When Li2Sr9Zn4O14 (C2/m) is calculated with HSE06, the calculated minimum direct band gap is 3.69 eV, the D_calc is 4.82 g/cc and the energy relative to competing phases is 45 meV atom⁻¹.
We ran diffusion Monte Carlo on cohesion (with LDA's fixed nodes) on gamma-calcium sulfate (P6222) and found that its DMC atomization energy per atom is 5.02 eV per atom. In the lab, CaSO4 (Cmcm) shows a cohesive energy of 2887.8 kJ/mol (298.15 K, enthalpy of atomisation at 298 K).
When RbScTe2 (R-3m) is calculated with r²SCAN, the bulk elastic modulus is 33 GPa.
We ran r²SCAN on CoNi3 (R-3m) and found that its largest local moment is 1.97 Bohr magnetons, its magnetisation μ0M is 1.10 T, its modulus of the electron spin polarization P(EF) is 73 % and its energy of the lowest non-ferromagnetic order relative to the ferromagnetic state is 24 meV per magnetic atom. When CoNi3 (alloy, Fm-3m) is measured, the ordered moment is 1.9 μB (for Co, neutron diffuse scattering). When CoNi3 (Fm-3m) is measured, the saturation moment per atom is 0.9 μB (extrapolated to 0 K and infinite field, magnetic induction).
We ran r2SCAN+U on Cr5O12 (Pbcn) and found that its mean atomic volume is 11.9 Å^3/atom.
We ran diffusion Monte Carlo on cohesion (with LDA's fixed nodes, against r2SCAN+rVV10) on RbSbS3 (P21) and found that its cohesive energy correction ΔE_coh from diffusion quantum Monte Carlo is -0.10 eV per atom.
We ran HSE06 on Cu2HgSiSe2S2 (C2) and found that its calculated energy band gap is 1.20 eV.
When CuAl2-type Ta2Ni (I4/mcm) is calculated with r²SCAN, the formation energy is -0.25 eV per atom.
When cristobalite-type BAsO4 (I-4) is calculated with r²SCAN, the calculated energy band gap is 5.40 eV.
When pyrite-type NiS2 (Pa-3) is calculated with r²SCAN, the mean atomic volume is 15.4 Å^3/atom. In the lab, NiS2 (Pa-3) shows a volume of 15.24 Å³/atom (135 K, diffraction).
When the (10-11) surface of V2RhC (P63/mmc) is calculated with r²SCAN, the surface energy γ is 2.56 J/m2.
We ran r2SCAN+U on BaNi4O8 (R-3m) and found that its bulk elastic modulus is 98 GPa.